Simulation summary

[rVV10] Ge4SF6 (space group R3), at 6 GPa (remark: doubtful: it relaxed to a cell whose proportions differ from the given one's by over 8%): atomic volume = 15 Å³/atom
[PBEsol] copper germanide (Cu7Ge) (space group Fm-3m, No. 225): atomic volume = 12 Å³/atom
[HSE06] chromium boride (Cr3B4) (space group Immm, No. 71): atomic volume = 8 Å³/atom [observed: volume = 8.20 Å³/atom (diffraction)]
[PBEsol] phase III KNO3, (10-10)-plane biaxial strain: +0.5%: atomic volume = 15 Å³/atom [observed: unstrained KNO3 (R3m): volume = 15.53 Å³/atom (298 K, diffraction)]
[HSE12s] Zr2PdIrCu2In2 (space group P-4m2, No. 115): atomic volume = 17 Å³/atom
[LDA] CaZnSbH (space group P3m1): atomic volume = 18 Å³/atom
[r2SCAN] cesium rubidium lithium sulfide (CsRbLi2S2) (space group P4mm, No. 99): atomic volume = 25 Å³/atom
[HSE06] nickel boride (Ni2B) (space group I4/mcm, No. 140), under an applied pressure of 3 GPa: atomic volume = 8 Å³/atom [observed: Ni2B (I4/mcm) at ambient pressure: volume = 8.82 Å³/atom (diffraction)]
[revTPSS] barium magnesium hydride (Ba2MgH6) (space group P-3m1, No. 164): atomic volume = 14 Å³/atom
[SevenNet-l3i5 (machine-learned potential)] magnesium lanthanum nickel phosphide (MgLaNi2P2) (space group P-3m1, No. 164): atomic volume = 16 Å³/atom
[MACE-MPA-0 (machine-learned potential)] NiSi2 (space group I4/mcm): atomic volume = 13 Å³/atom [observed: NiSi2 (Fm-3m): volume = 13.17 Å³/atom (diffraction)]
[PBEsol] LaCdAsO (space group P4/nmm): atomic volume = 20 Å³/atom
[PET-MAD-S 1.6+D3(BJ) (machine-learned potential)] MgSe (space group R3m), +0.8% uniaxial strain along [1-100]: atomic volume = 26 Å³/atom
[PBEsol] Cd3Hg5S6Se2 (space group P3m1, No. 156): atomic volume = 26 Å³/atom
[HSE06] YOH (space group R-3m, No. 166): atomic volume = 13 Å³/atom
[LDA] KYS2 (space group R-3m), +2% biaxial strain in the (11-20) plane: atomic volume = 25 Å³/atom [observed: unstrained KYS2 (R-3m): volume = 25.54 Å³/atom (293 K, diffraction)]